Simulation summary

LiGa2SbTe2 (#119) was studied in HSE06, where its theoretical VBM–CBM gap equals 1.12 eV.
ordered Sn0.5Ge0.5Te (#11) was studied in HSE06, where its theoretical VBM–CBM gap equals 0.51 eV.
TiW18O38 (#143) was studied in r²SCAN, where its theoretical VBM–CBM gap equals 0.78 eV.
Sc(OCN)(OH)2 (#9) was studied in HSE06, where its theoretical VBM–CBM gap equals 6.39 eV.
LaZnGa2AlP4O (#156) was studied in HSE06, where its theoretical VBM–CBM gap equals 1.79 eV.
Within HSE06, HgGe5Si2SbAs (#156) is found to have a theoretical VBM–CBM gap of 0.54 eV.
In experiments on AlP (zincblende, F-43m), the band gap is 2.4 eV (indirect). wurtzite aluminum phosphide (#186) was studied in HSE06, where its theoretical VBM–CBM gap equals 2.67 eV.
Within HSE06, RbK3Ta4O12 (#123) is found to have a theoretical VBM–CBM gap of 3.62 eV.
Within HSE06, Al2CS (#164) is found to have a theoretical VBM–CBM gap of 3.46 eV.
Within an optimally tuned hybrid with spin-orbit coupling, Li2Cd3GeTe3Se2S (#1) is found to have a theoretical VBM–CBM gap of 1.98 eV.
Within an optimally tuned hybrid with spin-orbit coupling, Ba4Al6O13 (#217) is found to have a theoretical VBM–CBM gap of 5.83 eV.
pyrochlore yttrium zirconate was studied in DD-r2SCANH with spin-orbit coupling, where its theoretical VBM–CBM gap equals 5.33 eV.
Within r2SCAN+rVV10, CuAsTeSe (#62) is found to have a theoretical VBM–CBM gap of 0.37 eV.
Experimentally, Nb2O5 (phase not stated) has a band gap of 3.4 eV (approximate). Within HSE06, B-niobium(V) oxide (#15) is found to have a theoretical VBM–CBM gap of 4.07 eV.
Within HSE06, AlAsO4 (I41md) is found to have a theoretical VBM–CBM gap of 2.90 eV.
Within HSE06, NaGeB6 (#64) is found to have a theoretical VBM–CBM gap of 3.11 eV.
Na4NiPdC12 (P4/mmm) was studied in HSE06, where its theoretical VBM–CBM gap equals 2.57 eV.
Within r2SCAN+rVV10, Al4As2S3 (#44) is found to have a theoretical VBM–CBM gap of 2.06 eV.
Ca2ScIn2GaO8 (#26) was studied in HSE06, where its theoretical VBM–CBM gap equals 4.29 eV.
Within HSE06 with spin-orbit coupling, KCuTe (#194) is found to have a theoretical VBM–CBM gap of 1.56 eV.
NaGdMnTiO6 (#7) was studied in HSE06, where its theoretical VBM–CBM gap equals 3.16 eV.
Ag4SbPS6 (#8) was studied in TASK, where its theoretical VBM–CBM gap equals 2.09 eV.
Rh5Si3 (#55) was studied in PBEsol, where its theoretical VBM–CBM gap equals 0.00 eV.
gallium arsenate (#14) was studied in HSE06, where its theoretical VBM–CBM gap equals 3.14 eV.
Li5Sc2TaSb16O32 (#21) was studied in HSE06, where its theoretical VBM–CBM gap equals 2.89 eV.
In2SnTe3 (P3m1) was studied in r2SCAN+rVV10 (remark: without spin-orbit coupling), where its theoretical VBM–CBM gap equals 0.19 eV.
Within HSE06, K8Bi3Ta5O24 (#146) is found to have a theoretical VBM–CBM gap of 3.23 eV.
Within HSE06, AlPTe4 (#112) is found to have a theoretical VBM–CBM gap of 1.03 eV.
Ag2BeSiO4 (#1) was studied in HSE06, where its theoretical VBM–CBM gap equals 2.65 eV.
Experimentally, LiNb0.25Ta0.75O3 (alloy, R3c) has a band gap of 4.18 eV (diffuse reflectance). Within DD-r2SCANH with spin-orbit coupling, Li4Ta3NbO12 (#146) is found to have a theoretical VBM–CBM gap of 5.87 eV.
Within HSE06, IrBO3 (R-3c) is found to have a theoretical VBM–CBM gap of 3.56 eV.
In the lab, LaHfO2N (Pnma) shows a band gap of 3.35 eV. Within DD-r2SCANH with spin-orbit coupling, lanthanum hafnium oxynitride (#62) is found to have a theoretical VBM–CBM gap of 3.48 eV.